Computed values

| Formula | Space group | Case | Theory | Remark | Result | measured |
|---|---|---|---|---|---|---|
| MgCd2ZnSO3 | Pm | - | HSE12s | - | average volume per atom 15.7 Å³/atom | - |
| ScNi2Si2 | I4/mmm, tetragonal | - | GGA-PBEsol | - | a-axis length 3.776 Å; unit cell dimension c 9.516 Å; density ρ 5.348 g/cm^3; average nearest-neighbour interatomic distance 2.382 Å | a = 3.806, c = 9.579 Å (tetragonal) |
| LaScO3 | R-3 | - | LAK | - | calculated electronic band gap 4.58 eV | LaScO3 (Pnma): band gap = 6.0 eV (onset of optical conductivity) |
| NbGa | Cmcm | - | GGA-PBEsol | - | electronic density of states near the Fermi level (within about 0.2 eV) 0.269 states/eV per atom; average Fermi velocity 4.299 10⁵ m/s; isotropic shear modulus μ (Hill approximation) 81.15 GPa; Young's modulus (Voigt–Reuss–Hill average) 210.2 GPa; VRH Poisson's ratio 0.295; longitudinal acoustic velocity (polycrystalline average) 5.781 km s⁻¹ | - |
| CrFe2Pd2 | Fmmm, orthorhombic | - | rMS-RPBEl | doubtful | average volume per atom 13.4 Å³/atom | - |
| Zr3Hf3Ge2Si | P-62m, hexagonal | - | GGA-PBEsol | - | average volume per atom 19.2 Å³/atom | - |
| ZrSnSe2Te2 | P2/m, monoclinic | - | r2SCAN+rVV10 | - | average Sn-site bond length (6 nearest neighbors) 2.877 Å | - |
| Sr4PBiO | I4mm, tetragonal | - | HISS | - | calculated minimum direct band gap 1.978 eV | - |
| SrCd5Se6 | C2/m, monoclinic | - | MS-B86bl | doubtful | harmonic mean of the directional hole effective masses 0.477 m0 | - |
| SrCO3 | R3m | - | BEEF-vdW | - | formation enthalpy -2.35 eV/atom | SrCO3 (Pnma): formation enthalpy = -1220.1 kJ/mol (298 K) |
| Cs2HfBr6 | R-3m | - | GGA-PBEsol | - | ε_s 7.4 | - |
| A15 V3Sb | Pm-3n, cubic | - | r2SCAN meta-GGA | - | formation enthalpy -0.28 eV/atom | - |
| Ag2B | Pnnm, orthorhombic | on the lattice of Pd2B | r2SCAN meta-GGA | - | calculated electronic band gap 0.00 eV | - |
| KLiCdS2 | P3m1, trigonal | - | HSEsol | - | calculated electronic band gap 2.57 eV | - |
| ordered Sr0.5Ca1.5Zn | P4mm, tetragonal | - | GGA-PBEsol | - | a-axis length 3.719 Å; unit cell dimension c 13.22 Å; density ρ 3.076 g/cm^3; average nearest-neighbour interatomic distance 3.158 Å | - |
| In4Al2AsSb5 | P3m1, trigonal | - | PET-OMat-S (machine-learned potential) | without LO-TO splitting | top zone-centre optical mode 303 1/cm | - |
| ordered Cd0.4Zn0.6Se | Imm2, orthorhombic | - | r2SCAN meta-GGA | - | density ρ 5.418 g/cm^3; average nearest-neighbour interatomic distance 2.494 Å; a-axis length 4.114 Å; b 20.64 Å; unit cell dimension c 5.888 Å; average Se-site bond length (4 nearest neighbors) 2.536 Å | - |
| ordered K0.5Rb0.5HF2 | I422, tetragonal | - | DFT-LDA | without LO-TO splitting | top zone-centre optical mode 1699 1/cm | - |
| ordered YOI0.75Br0.25 | Cm, monoclinic | - | DFT-LDA | doubtful: it includes the strain energy of another functional's geometry | formation enthalpy -3.17 eV/atom | - |
| ordered TiPtAuIn0.5Al0.5 | P-4m2, tetragonal | - | DFT-LDA | - | electronic density of states near the Fermi level (within about 0.2 eV) 0.593 states/eV per atom | - |
| TaAu | Cmcm, orthorhombic | on the lattice of TaPt | TM | - | electronic density of states near the Fermi level (within about 0.2 eV) 0.855 states/eV per atom; average Fermi velocity 3.754 10⁵ m/s | - |
| TiPtAu | P4/nmm, tetragonal | - | PET-MAD-S 1.6 (machine-learned potential) | - | average volume per atom 16.3 Å³/atom | - |
| SrAuAs | P-6m2, hexagonal | on the lattice of SrAuP | HSE06 hybrid DFT | - | lowest q = 0 optical phonon frequency ν_opt (minus sign if imaginary) 56.07 1/cm | - |
| ordered Mg0.5Hg0.5S | Cm, monoclinic | - | r2SCAN meta-GGA | - | formation enthalpy -0.89 eV/atom | - |